Simulation summary

Task: estimate the r2SCAN meta-GGA result for MgAg2SnSe4 in I-4.
Answer: lattice constant a 6.106 Å, lattice constant c 11.76 Å, density 5.109 g/cm³ and mean distance to the nearest neighbour 2.584 Å

Task: estimate the r2SCAN meta-GGA result for CsK2Sb in Fm-3m (-3% biaxial strain in the (001) plane).
Answer: density 3.535 g/cm³, mean distance to the nearest neighbour 3.706 Å, shortest distance from K to its first shell of neighbours 3.706 Å, longest distance from K to its first shell of neighbours 3.706 Å and strain normal to the (001) plane 2.792 %

Task: estimate the PBEsol+SOC result for AuCuPd2 in #123.
Answer: density of states within about 0.2 eV of the Fermi level 0.724 states/eV per atom

Task: estimate the DFT (PBEsol) result for NiAl2 in P-3m1.
Answer: density of states within about 0.2 eV of the Fermi level 0.399 states/eV per atom, mean Fermi velocity 6.325 10⁵ m/s, Drude plasma energy (mean over directions) 6.331 eV, Drude plasma energy (in the basal plane) 6.322 eV, Drude plasma energy (along c) 6.347 eV and resistivity times mean free path, ρλ (mean over directions) 9.585 10⁻¹⁶ Ω m²

Q: What does TM give for Mg2NiAg3 in R-3m?
A: The calculated band gap is 0.00 eV.

Q: What does vdW-DF3-opt1 give for WPbO3 in #221?
A: The bulk modulus is 216 GPa.

Task: estimate the PBE0-1/3 result for GaBAs2 in #115 (under 6 GPa).
Answer: calculated smallest direct gap 2.509 eV

Task: estimate the HSE06 hybrid DFT result for Al2GaIn3N6 in #156 (biaxially strained by +1.2% in the (0001) plane).
Answer: lowest optical phonon at the zone centre (negative if imaginary) 58.69 cm⁻¹

Task: estimate the r2SCAN meta-GGA result for ZnSiBi2 in #122.
Answer: volume 30.6 Å³/atom

Task: estimate the DFT (PBEsol) result for A15 GaMo3.
Answer: volume 14.8 Å³/atom
Experimentally, GaMo3 (Pm-3n) has a volume of 15.05 Å³/atom (45 K, diffraction).

Q: What does PBEsol+D3(BJ) give for carbon dioxide (CO2) in #136 (under 4 GPa) (remark: without LO-TO splitting)?
A: The highest zone-center phonon is 2348 cm-1.
In experiments on CO2 (alpha-CO2 (cubic), Pa-3), the highest zone-centre phonon is 2344 cm⁻¹ (film, 65 K, infrared transmission spectroscopy).

Task: estimate the SevenNet-l3i5 (machine-learned potential) result for CuGaSn in F-43m.
Answer: volume 19.9 Å³/atom